DFT results

| formula | symmetry | case | functional | result | experiment |
|---|---|---|---|---|---|
| orthorhombic Ho₃Co₂Si₇ | Amm2, orthorhombic | - | GGA-PBE | a-axis length 4.048 Å; lattice parameter b 3.983 Å; unit cell dimension c 24.46 Å | - |
| rhombohedral Ni₄GeSi₃ | R3, rhombohedral | biaxial ε_∥ = -0.5%, (0001) plane | GGA-PBEsol | a-axis length 6.331 Å; unit cell dimension c 7.943 Å; crystal density 7.076 g/cm^3; nearest-neighbor distance averaged over all atoms 2.356 Å; min. Ni–1NN distance 2.336 Å; distance from nickel to the furthest atom in its first coordination sphere 2.843 Å | - |
| MgZnO2 | C2/m | +1% uniaxial strain along [001] | GGA-PBEsol | a-axis length 9.934 Å; lattice parameter b 2.994 Å; unit cell dimension c 5.239 Å; crystal density 5.266 g/cm^3; nearest-neighbor distance averaged over all atoms 2.112 Å; min. Zn–1NN distance 2.131 Å | - |
| tetragonal Re₂MoO₉ | P4/mmm, tetragonal | - | GGA-PBE | a-axis length 3.799 Å; unit cell dimension c 11.41 Å; crystal density 6.173 g/cm^3; nearest-neighbor distance averaged over all atoms 1.890 Å; min. Re–1NN distance 1.870 Å; distance from rhenium to the furthest atom in its first coordination sphere 1.904 Å | - |
| Na2Sb2TeSe3 | Pm | -2% biaxial strain in the (001) plane | GGA-PBEsol | a-axis length 7.050 Å; lattice parameter b 4.076 Å; unit cell dimension c 7.641 Å; crystal density 5.199 g/cm^3; nearest-neighbor distance averaged over all atoms 2.887 Å; min. Na–1NN distance 2.914 Å | - |
| orthorhombic Mg₂NiOF₄ | Cmc2₁, orthorhombic | - | PBE+U | a-axis length 3.824 Å; lattice parameter b 10.01 Å; unit cell dimension c 10.27 Å | - |
| spinel Sc₂ZnO₄ | - | - | GGA-PBE | a-axis length 8.819 Å; crystal density 4.247 g/cm^3; nearest-neighbor distance averaged over all atoms 2.072 Å | - |
| SnPt3S2Se6 | - | sheet | GGA-PBE | a-axis length 3.728 Å; lattice parameter b 12.88 Å; nearest-neighbor distance averaged over all atoms 2.491 Å; thickness excluding van der Waals radii 3.106 Å; min. Se–1NN distance 2.526 Å; distance from selenium to the furthest atom in its first coordination sphere 2.728 Å | - |
| orthorhombic Sn₂GeSi | Pmm2, orthorhombic | under uniaxial strain of -1.5% in the [100] direction | GGA-PBE | a-axis length 4.223 Å; lattice parameter b 4.348 Å; unit cell dimension c 6.218 Å; crystal density 4.919 g/cm^3; nearest-neighbor distance averaged over all atoms 2.577 Å; min. Si–1NN distance 2.502 Å | - |
| tetragonal In₃PSb₂ | I-4m2, tetragonal | biaxial ε_∥ = +1%, (001) plane | GGA-PBE | a-axis length 4.581 Å; unit cell dimension c 19.00 Å; crystal density 5.154 g/cm^3; nearest-neighbor distance averaged over all atoms 2.758 Å; min. In–1NN distance 2.670 Å; distance from indium to the furthest atom in its first coordination sphere 2.846 Å | - |
| FeB-type TiSi | - | biaxial ε_∥ = +1.2%, (100) plane | GGA-PBE | a-axis length 6.472 Å; lattice parameter b 3.694 Å; unit cell dimension c 5.071 Å; crystal density 4.161 g/cm^3; nearest-neighbor distance averaged over all atoms 2.511 Å; min. Si–1NN distance 2.429 Å | TiSi (Pnma): a = 6.55, b = 3.64, c = 4.99 Å (published cell of synthetic TiSi, on the paper's own axes); unstrained TiSi (Pnma): density = 4.21 g/cm³ (X-ray) |
| tetragonal HfZr₄N₅ | I4/m, tetragonal | under uniaxial strain of -1% in the [001] direction | GGA-PBEsol | a-axis length 7.195 Å; unit cell dimension c 4.492 Å; crystal density 8.760 g/cm^3; nearest-neighbor distance averaged over all atoms 2.243 Å; min. N–1NN distance 2.239 Å; distance from nitrogen to the furthest atom in its first coordination sphere 2.302 Å | - |
| trigonal NaLiSO | P3m1, trigonal | at p = 20 GPa | GGA-PBE | a-axis length 3.597 Å; unit cell dimension c 8.658 Å; crystal density 2.669 g/cm^3; nearest-neighbor distance averaged over all atoms 1.870 Å; min. Na–1NN distance 2.095 Å; distance from sodium to the furthest atom in its first coordination sphere 2.496 Å | - |
| gray selenium (Se) | - | biaxial ε_∥ = -1%, (0001) plane | PBE+D3(BJ) | a-axis length 4.022 Å; unit cell dimension c 5.162 Å; crystal density 5.441 g/cm^3; nearest-neighbor distance averaged over all atoms 2.450 Å; min. Se–1NN distance 2.450 Å; distance from selenium to the furthest atom in its first coordination sphere 2.450 Å | unstrained Se (gray, hexagonal, P3121): density = 4.809 g/cm³; unstrained Se (hexagonal (hP3), P3121): a = 4.366, c = 4.959 Å |
| GaAs | - | - | GGA-PBEsol | a-axis length 5.661 Å; crystal density 5.295 g/cm^3; nearest-neighbor distance averaged over all atoms 2.451 Å; minimum pair distance r_min around Ga sites 2.451 Å | a = 5.65 Å (unstrained), density = 5.32 g/cm³ (zincblende, 300 K) |
| D023 HfAl3 | I4/mmm | +2% biaxial strain in the (110) plane | r²SCAN | a-axis length 4.000 Å; unit cell dimension c 17.40 Å; crystal density 6.191 g/cm^3; nearest-neighbor distance averaged over all atoms 2.792 Å; min. Al–1NN distance 2.791 Å; distance from aluminum to the furthest atom in its first coordination sphere 3.025 Å | unstrained HfAl3 (I4/mmm): a = 3.99, c = 17.15 Å (X-ray diffraction), density = 6.31 g/cm³ (X-ray) |
| monoclinic Ba₂SrTi₃O₉ | Pm, monoclinic | - | r²SCAN | a-axis length 3.995 Å; lattice parameter b 3.957 Å; unit cell dimension c 11.99 Å; crystal density 5.696 g/cm^3; nearest-neighbor distance averaged over all atoms 2.075 Å; β angle of the conventional unit cell 90.17 deg | - |
| tetragonal PbTiO₃ | P4mm, tetragonal | - | DFT-LDA | a-axis length 3.865 Å; unit cell dimension c 4.032 Å; crystal density 8.355 g/cm^3; nearest-neighbor distance averaged over all atoms 2.001 Å; min. Pb–1NN distance 2.516 Å; distance from lead to the furthest atom in its first coordination sphere 2.756 Å | a = 3.904, c = 4.157 Å (295 K, experimental ambient value quoted from Joseph et al.), density = 8.014 g/cm³ (perovskite, from unit-cell volume) |
| tetragonal Pb₂CdSeTe₂ | I4mm, tetragonal | biaxial ε_∥ = +2%, (001) plane | r²SCAN | a-axis length 4.544 Å; unit cell dimension c 18.55 Å; crystal density 7.463 g/cm^3; nearest-neighbor distance averaged over all atoms 2.980 Å; min. Cd–1NN distance 2.787 Å; distance from cadmium to the furthest atom in its first coordination sphere 3.217 Å | - |
| tetragonal CdZn₅P₄ | P-42m, tetragonal | - | GGA-PBEsol | a-axis length 5.759 Å; unit cell dimension c 5.629 Å; crystal density 5.009 g/cm^3; nearest-neighbor distance averaged over all atoms 2.438 Å | - |
| monoclinic Mg₂Cd₂ZnHgTe₆ | C2, monoclinic | biaxial ε_∥ = +1%, (100) plane | r²SCAN | a-axis length 6.373 Å; lattice parameter b 19.52 Å; unit cell dimension c 6.525 Å; crystal density 5.340 g/cm^3; nearest-neighbor distance averaged over all atoms 2.757 Å; min. Cd–1NN distance 2.833 Å | - |
| rhombohedral TiZrO₄ | R-3m, rhombohedral | - | r²SCAN | a-axis length 3.532 Å; unit cell dimension c 33.77 Å; crystal density 5.544 g/cm^3; nearest-neighbor distance averaged over all atoms 2.080 Å; min. O–1NN distance 1.965 Å; distance from oxygen to the furthest atom in its first coordination sphere 2.549 Å | TiZrO4 (orthorhombic, Pbcn): density = 5.15 g/cm³ (theoretical density from unit cell) |
| tetragonal Ba₂TiSnO₆ | P4mm, tetragonal | biaxial ε_∥ = -1%, (001) plane | GGA-PBE | a-axis length 5.724 Å; unit cell dimension c 4.256 Å; crystal density 6.397 g/cm^3; nearest-neighbor distance averaged over all atoms 2.146 Å; min. Ba–1NN distance 2.863 Å; distance from barium to the furthest atom in its first coordination sphere 2.996 Å | - |
| rhombohedral LuAuH₂F₂ | R3m, rhombohedral | - | PBE+D3(BJ) | a-axis length 3.449 Å; unit cell dimension c 25.50 Å; crystal density 7.812 g/cm^3 | - |
| hexagonal RbYTe₂ | P6₃/mmc, hexagonal | - | GGA-PBEsol | a-axis length 4.438 Å; unit cell dimension c 16.84 Å; crystal density 4.968 g/cm^3; nearest-neighbor distance averaged over all atoms 3.202 Å | a = 4.43, c = 17.29 Å |
| InGa2AlSb4 | R3m | +3% biaxial strain in the (0001) plane | r²SCAN | a-axis length 4.552 Å; unit cell dimension c 42.78 Å; crystal density 4.986 g/cm^3; nearest-neighbor distance averaged over all atoms 2.697 Å; min. Al–1NN distance 2.670 Å; distance from aluminum to the furthest atom in its first coordination sphere 2.749 Å | - |
| monoclinic NaCrAs₂O₇ | P2₁, monoclinic | - | PBE+U | a-axis length 5.063 Å; lattice parameter b 8.277 Å; unit cell dimension c 7.540 Å; β angle of the conventional unit cell 108.3 deg | - |
| orthorhombic tridymite (SiO₂) | C222₁, orthorhombic | biaxial ε_∥ = -1%, (001) plane | GGA-PBE | a-axis length 4.984 Å; lattice parameter b 8.813 Å; unit cell dimension c 8.415 Å; crystal density 2.159 g/cm^3; nearest-neighbor distance averaged over all atoms 1.630 Å; min. O–1NN distance 1.625 Å | SiO2 (C2221): a = 5.034, b = 8.755, c = 8.212 Å (diffraction, on the paper's own axes); unstrained SiO2 (α-tridymite, C2221): density = 2.26 g/cm³ |
| rhombohedral LiBiO₃ | R-3c, rhombohedral | - | GGA-PBE | a-axis length 5.452 Å; unit cell dimension c 14.46 Å; crystal density 7.067 g/cm^3; nearest-neighbor distance averaged over all atoms 1.966 Å; min. Bi–1NN distance 2.138 Å; distance from bismuth to the furthest atom in its first coordination sphere 2.138 Å | - |
| ottemannite Sn₂S₃ | Pnma, orthorhombic | biaxial ε_∥ = +3%, (010) plane | rVV10 | a-axis length 9.298 Å; lattice parameter b 3.810 Å; unit cell dimension c 14.49 Å; crystal density 4.318 g/cm^3; nearest-neighbor distance averaged over all atoms 2.618 Å; min. Sn–1NN distance 2.573 Å | Sn2S3 (Pnma): a = 8.864, b = 3.747, c = 14.02 Å (diffraction, on the paper's own axes); unstrained Sn2S3 (ottemannite, Pnma): density = 4.87 g/cm³ (synthetic) |
| zinc-blende GaN | - | at p = 4 GPa | GGA-PBE | a-axis length 4.516 Å; crystal density 6.040 g/cm^3; nearest-neighbor distance averaged over all atoms 1.955 Å; mean bond length between the N site and its 4 nearest neighbours 1.955 Å | GaN (cubic, F-43m) at ambient pressure: a = 4.51 Å; GaN (zincblende, F-43m) at ambient pressure: density = 6.095 g/cm³ |
| monoclinic PdNb₂S₃Se₃ | Cm, monoclinic | under uniaxial strain of -0.8% in the [010] direction | PBE+D3(BJ) | a-axis length 12.01 Å; lattice parameter b 3.253 Å; unit cell dimension c 10.09 Å; crystal density 5.848 g/cm^3; nearest-neighbor distance averaged over all atoms 2.458 Å; min. Se–1NN distance 2.454 Å | - |